First-principles data

HSE06 predicts that MgZn4S5 (I-4) has a calculated bandgap of 3.64 eV.

HSE06 with spin-orbit coupling where it matters, averaged at 300 K, over all directions predicts that Ga3AlN4 (Pm) has an avg. mh* at the HSE06 level of 1.41 m_e.

r²SCAN predicts that Sr2Ag3 (Cmcm) has a ΔHf of -0.27 eV atom⁻¹.

r²SCAN predicts that Ta6Si5 (Ibam) has a ΔHf of -0.52 eV atom⁻¹.

r²SCAN predicts that a Fe5Si(11-20) slab (P-3m1) has a work function φ of 4.76 eV.

r²SCAN gives Bi6RuO12 (R-3) a crystal density of 9.02 g/cc, an energy relative to competing phases of 25 meV per atom, an E_coh of 4.03 eV atom⁻¹ and a D(EF) of 0.23 per eV per atom.

r²SCAN gives magnesiochromite (MgCr2O4) a bulk modulus of 188 GPa. In the lab, MgCr2O4 (Fd-3m) shows a bulk modulus of 189 GPa (spinel).

r²SCAN predicts that BaGe6N8 (Imm2) has a ΔHf of -0.36 eV atom⁻¹.

r2SCAN, for the best-conducting or the mean polarisation gives Hf2Sn (Pnma) (remark: above a zero of ε1 at 0.61 eV that is too damped to count) a lowest plasmon energy for the most conductive or the average polarisation of 17.29 eV.

HSE06 predicts that chalcopyrite LiGaSe2 has a calculated minimum direct energy gap of 3.17 eV. Experimentally, it has a band gap of 3.4 eV (powder, optical band gap).

r²SCAN gives X2-Y2SiO5 a lattice thermal conductivity along the a axis at 300 K from the Boltzmann transport equation with r2SCAN of 3.70 W/(m K), a lattice thermal conductivity along the b axis at 300 K (BTE, r2SCAN) of 3.96 W/(m K), a c-axis lattice thermal conductivity at 300 K from the Boltzmann transport equation with r2SCAN of 3.66 W/(m K), a κ-weighted median phonon MFP (r2SCAN, BTE, 300 K) of 27.4 nm, a κL (avg., isotopically pure, 300 K, r2SCAN-BTE) of 3.76 W/(m K) and a proportion of heat-carrying phonon scattering due to four-phonon interactions in an r2SCAN BTE calculation at 300 K of 7.1 %. Measurements on Y2SiO5 (C2/c) find a thermal conductivity of 4.4 W/(m K) (monoclinic C2/c, single crystal, 303 K, undoped).

HSE06 predicts that ilmenite-type ZnGeO3 (R-3) has a phonon thermal conductivity along a at 300 K from the BTE with HSE06 force constants of 10.08 W/(m K), a κ_lat along the b axis at 300 K from the phonon Boltzmann equation in HSE06 of 10.08 W/(m K), a phonon thermal conductivity along c at 300 K from Boltzmann transport calculations with the HSE06 hybrid functional of 6.13 W/(m K), a phonon mean free path at 50% cumulative lattice thermal conductivity at 300 K (BTE, HSE06) of 38.9 nm, an isotropic average of κl at 300 K in the absence of isotopic disorder (HSE06 Boltzmann transport calculation) of 8.91 W/(m K) and a four-phonon scattering fraction for heat-carrying phonons at 300 K (BTE, HSE06) of 11.5 %.

r²SCAN gives ZnInAlTe4 (I-4) an atomic volume of 32.9 Å^3/atom.

r²SCAN predicts that NbRhP (Pnma) has a bulk modulus of 246 GPa.

r²SCAN predicts that MgSbO3 (R3) (no spin) has a crystal density of 5.49 g/cc and an E_coh of 4.54 eV atom⁻¹.

r²SCAN gives a Li2Ca2Cu15(10-10) slab (R-3m) a work function φ of 3.95 eV.